Calculated properties

According to r2SCAN+U, CaFe₃Ti₄O₁₂ (Im3̄) has a computed direct gap E_g^dir of 1.60 eV.

At the HSE level, Na₂CdSnS₄ (I4̄) shows a computed direct gap E_g^dir of 2.97 eV and a computed energy gap including spin-orbit interaction of 2.97 eV.

At the HSE level, GaCrO3 (C2/c) shows a computed direct gap E_g^dir of 4.76 eV and a computed energy gap including spin-orbit interaction of 4.66 eV.

At the HSE level, lithium oxide (Fm3̄m) shows a computed direct gap E_g^dir of 7.22 eV.

At the HSE06+D3 level, Bi₂Sb₂Te₃Se₃ (R3m) shows a computed direct gap E_g^dir of 0.37 eV, a computed energy gap including spin-orbit interaction of 0.19 eV, a ρ of 7.40 g/cm3 and an energy above the lowest-energy combination of other phases of 1 meV/atom.

At the HSE level, PtGeSe (Pca2₁) shows a computed direct gap E_g^dir of 1.54 eV.

According to HSE, MgHgO₂ (R3̄m) has a computed direct gap E_g^dir of 3.68 eV and a computed energy gap including spin-orbit interaction of 3.10 eV.

According to HSE06+D3, ZnGaAsS (R3m) has a computed direct gap E_g^dir of 2.04 eV, a computed energy gap including spin-orbit interaction of 1.92 eV, a ρ of 4.85 g/cm3 and an energy above the lowest-energy combination of other phases of 42 meV/atom.

At the r2SCAN+rVV10 level, K₂MgCl₄ (I4/mmm) shows a computed direct gap E_g^dir of 5.94 eV.

At the HSE level, Ag₂CuPO₄ (P1) shows a computed direct gap E_g^dir of 2.24 eV, a computed energy gap including spin-orbit interaction of 1.71 eV, a ρ of 5.78 g/cm3 and an energy above the lowest-energy combination of other phases of 91 meV/atom.

According to HSE, Sr₃Ga₃SbSi₂O₁₄ (P321) has a computed direct gap E_g^dir of 5.65 eV, a computed energy gap including spin-orbit interaction of 5.51 eV, a ρ of 4.78 g/cm3 and an energy above the lowest-energy combination of other phases of -30 meV/atom.

At the HSE level, zinc molybdate (P2/c) shows a computed direct gap E_g^dir of 3.78 eV, a computed energy gap including spin-orbit interaction of 3.75 eV, a ρ of 5.67 g/cm3 and an energy above the lowest-energy combination of other phases of 45 meV/atom. Measurements on it find a band gap of 3.22 eV (wolframite). Measurements on ZnMoO4 (P-1) find a density of 4.34 g/cm³.

According to HSE, Ba₈Sr₇ZrO₄(O₂)₁₄ (P1) has a computed direct gap E_g^dir of 2.69 eV.

At the r2SCANh level, Sr3BiN (Pm-3m) shows a computed direct gap E_g^dir of 1.07 eV, a computed energy gap including spin-orbit interaction of 0.80 eV, a ρ of 5.67 g/cm3 and an energy above the lowest-energy combination of other phases of -172 meV/atom. In the lab, it shows a band gap of 0.89 eV (powder, diffuse reflectance).

According to HSE, Ag2ZnGeTe4 (I-4) has a computed direct gap E_g^dir of 0.90 eV and a computed energy gap including spin-orbit interaction of 0.68 eV.

At the HSE level, Ca₂AlVO₅ (Ima2) shows a computed direct gap E_g^dir of 2.83 eV.

According to HSE, LiYI₄ (P2/m) has a computed direct gap E_g^dir of 3.21 eV.

According to HSE, Cu₂SnSeS₂ (Cmc2₁) has a computed direct gap E_g^dir of 0.61 eV.

At the HSE level, Y₁₁Al₂₀RuO₄₈ (F222) shows a computed direct gap E_g^dir of 2.93 eV.

At the HSE level, GeSiTe3 (P-1) shows a computed direct gap E_g^dir of 1.67 eV.

According to HSE, Ba₂LaTaO₆ (C2/m) has a computed direct gap E_g^dir of 5.23 eV, a ρ of 7.12 g/cm3 and an energy above the lowest-energy combination of other phases of -14 meV/atom.

At the HSE level, Na₂La₂Ti₃O₁₀ (I4/mmm) shows a computed direct gap E_g^dir of 3.82 eV and a computed energy gap including spin-orbit interaction of 3.65 eV. When Na2La2Ti3O10 (I4/mmm) is measured, the band gap is 3.5 eV (powder).

According to HSE, ZrTiS6 (Pm) has a computed direct gap E_g^dir of 1.50 eV and a computed energy gap including spin-orbit interaction of 1.47 eV.

At the HSE level, CaGa₄O₇ (C2/c) shows a computed direct gap E_g^dir of 4.48 eV and a computed energy gap including spin-orbit interaction of 4.48 eV.